## CoI2 (space group P4/mmm, #123)
PBE+D3(BJ) results
remark: not the ground state
DOS within ~0.2 eV of E_F: 1.457 states/eV per atom
avg. Fermi velocity v_F: 2.396 10⁵ m/s
spin polarization around the Fermi energy: -73.68 %
largest atomic spin magnetic moment: 1.879 μB

## Fe2IrNi5 (space group I4/mmm), at 16 GPa
PBE+rVV10L results
DOS within ~0.2 eV of E_F: 0.920 states/eV per atom
spin polarization around the Fermi energy: -32.39 %
largest atomic spin magnetic moment: 2.764 μB

## Al3CuNi3Pt (space group P4mm, #99)
DFT (PBE) results
DOS within ~0.2 eV of E_F: 0.430 states/eV per atom

## Pt
DFT (PBE) results
DOS within ~0.2 eV of E_F: 1.882 states/eV per atom
avg. Fermi velocity v_F: 4.090 10⁵ m/s
Voigt–Reuss–Hill shear modulus: 51.98 GPa
Hill-averaged Young's modulus: 145.7 GPa
elastic tensor component C11: 301.7 GPa
elastic tensor component C12: 219.4 GPa
expt.: shear modulus 63.12 GPa (298 K, quasi-isotropic), Young's modulus 170 GPa (fcc), C11 348.7 GPa (single crystal, 300 K, inelastic X-ray scattering), C12 250.7 GPa (cubic, single crystal)

## hcp Ag (space group P63/mmc, #194)
r2SCAN meta-GGA results
DOS within ~0.2 eV of E_F: 0.268 states/eV per atom
avg. Fermi velocity v_F: 14.26 10⁵ m/s

## Sb (space group Pm-3m), at 1 GPa
DFT (PBEsol) results
DOS within ~0.2 eV of E_F: 0.460 states/eV per atom
avg. Fermi velocity v_F: 16.36 10⁵ m/s

## ordered GaAs0.2Sb0.8 (space group P4/mmm, #123), on the lattice of In5AsSb4
LAK results
DOS within ~0.2 eV of E_F: 0.478 states/eV per atom

## As3CsSn4 (space group P4/mmm, #123)
r2SCAN meta-GGA results
DOS within ~0.2 eV of E_F: 0.285 states/eV per atom

## CSi7 (space group Amm2, #38), -1% uniaxial strain along [010]
GFN1-xTB (tight binding) results
DOS within ~0.2 eV of E_F: 0.126 states/eV per atom
energy difference ΔE with respect to the unstrained lattice: 0.857 meV per atom
tension-positive uniaxial stress: -1.459 GPa

## CSi (space group Pm, #6)
SCAN results
DOS within ~0.2 eV of E_F: 0.185 states/eV per atom

## TaW2 (space group Fmmm, #69)
PW91 results
DOS within ~0.2 eV of E_F: 0.441 states/eV per atom
avg. Fermi velocity v_F: 7.911 10⁵ m/s

## S2Se2VW, 2D sheet
rSCAN results
DOS within ~0.2 eV of E_F: 0.575 states/eV per atom

## As2Fe2K (space group I4/mmm, #139)
DFT (PBE) results
DOS within ~0.2 eV of E_F: 0.813 states/eV per atom
spin polarization around the Fermi energy: -64.99 %
largest atomic spin magnetic moment: 0.866 μB

## InS (space group Fm-3m, #225), on the lattice of InSe
PBEsol+SOC results
DOS within ~0.2 eV of E_F: 0.542 states/eV per atom

## Cd3PSb (space group Cmme)
DFT (PBEsol) results
remark: doubtful
DOS within ~0.2 eV of E_F: 0.275 states/eV per atom

## orthorhombic GeNi (space group Pnma, #62), -0.8% uniaxial strain along [100]
DFT (PBEsol) results
DOS within ~0.2 eV of E_F: 0.299 states/eV per atom
energy difference ΔE with respect to the unstrained lattice: 0.572 meV per atom
tension-positive uniaxial stress: -1.255 GPa